Simulation summary

crystal	symmetry	method	volume [Å³ per atom]	lab value
monoclinic Sc₂Mn₃Sn	C2/m, #12	HSE	19.9	-
tetragonal YTaO₄	I-4m2, #119	MACE-MPA-0 (machine-learned potential)	15.2	YTaO4 (P2/c): volume 12.25 Å³/atom (diffraction)